* Cu3Au-type Pt3Sn: PBEsol near-Fermi-level density of states (DOS, window half-width ≈ 0.2 eV) 0.306 states/eV per atom, mean Fermi speed 3.082 10⁵ m/s, modulus of rigidity (Hill average) 69.50 GPa, aggregate Young's modulus Y (VRH) 189.6 GPa, C11 307.7 GPa, C12 193.7 GPa
* EuVSi3 (P63/mmc): PBE+U cell length a 6.051 Å, c lattice constant 5.622 Å
* L12 Pt3In (Pm-3m): r²SCAN volume per atom 16.2 Å³ per atom [observed: volume = 15.86 Å³/atom (diffraction)]
* yttrium fluoride (#71): LDA theoretical band-gap energy 7.14 eV